Calculated properties

Crystal & Space group & Case & observed & Theory & Remark & Result \\
\hline
CaWO$_4$ & I4$_1$/a, No. 88 & - & formation enthalpy = -1645.2 kJ/mol (single crystal, 298 K) & SCAN & doubtful: it includes the strain energy of another functional's geometry & formation energy per atom -2.87 eV atom⁻¹ \\
RuIrNi$_4$Al$_2$C & P4mm, No. 99 & 1/1 superlattice & - & r²SCAN & - & D(E) averaged from about 0.4 eV below to about 0.4 eV above E$_F$ 0.626 states/eV per atom \\
Rb$_2$K$_2$ZnCdPbSn & Cm, No. 8 & 2/2 superlattice & - & PET-MAD-S 1.6 (machine-learned potential) & - & atomic volume 39.6 A^3/atom \\
Ni2PdPtSi2 & P4mm & 1 + 1 superlattice & - & PET-OMat-S (machine-learned potential) & - & formation energy per atom -0.66 eV atom⁻¹ \\
Nb$_2$CoIrSi$_2$ & P$\bar{4}$m2, No. 115 & 2/2 superlattice & - & GW (G₀W₀@HSE06) & - & calculated electronic band gap 0.83 eV \\
IrSiP & Pmn2$_1$, No. 31 & - & - & PET-OMAD-S (machine-learned potential) & - & formation energy per atom -0.66 eV atom⁻¹ \\
ScTe & P6$_3$/mmc, No. 194 & - & volume = 24.71 Å³/atom (293 K, diffraction) & r²SCAN & - & atomic volume 25.4 A^3/atom \\
TaFe$_2$Ni$_2$Zn & Imm2, No. 44 & 1/1 superlattice & - & GGA-PBEsol & - & elastic Debye temperature θ$_D$ 402.2 K \\